ZnAuCa$_{2}$N (space group P2$_{1}$/m, no. 11) / r²SCAN / main component V$_{zz}$ of the EFG tensor at Zn -10.6 ×10²¹ V/m² / asymmetry parameter of the electric field gradient at Zn 0.20 / modulus of the zinc nuclear quadrupole coupling e²Qq/h 31.2 MHz / highest pure quadrupole resonance frequency of zinc 9.30 MHz / main component V$_{zz}$ of the EFG tensor at N 3.09 ×10²¹ V/m² / asymmetry parameter of the electric field gradient at N 0.49
CdVF6 (space group P-1) / r2SCAN+U / average spin moment per V atom including induced moments 1 μB
VAl$_{2}$F$_{9}$ (space group P-3m1, no. 164) / r2SCAN+U / average Bader charge of Al 2.66 e / average Bader charge of V 2.20 e / average Bader charge of F -0.84 e
MnNiGa2 (space group P4/mmm) / r²SCAN / density of states at the Fermi level 0.44 per eV per atom
SnP2 (space group Pa-3) / r²SCAN / tin 5s density of states at the Fermi energy per eV per tin atom 0.11 / tin 5p density of states at the Fermi energy per eV per tin atom 0.029 / phosphorus 3p density of states at the Fermi energy per eV per phosphorus atom 0.19
AlAg$_{4}$ (space group P2$_{1}$3, no. 198) / r²SCAN / main component V$_{zz}$ of the EFG tensor at Al 0.21 ×10²¹ V/m² / asymmetry parameter of the electric field gradient at Al 0.00 / modulus of the aluminum nuclear quadrupole coupling e²Qq/h 0.733 MHz / highest pure quadrupole resonance frequency of aluminum 0.220 MHz
NiCaF$_{4}$ (space group C2/c, no. 15) / r2SCAN+U / ΔE$_{f}$ -3.23 eV/atom
AgYSiS$_{4}$ (space group P2$_{1}$/m, no. 11) / HSE06 / calculated smallest direct gap 2.88 eV / calculated band gap in the presence of spin-orbit coupling 2.87 eV [observed: AgYSiS4 (P21/c): band gap = 3.18 eV]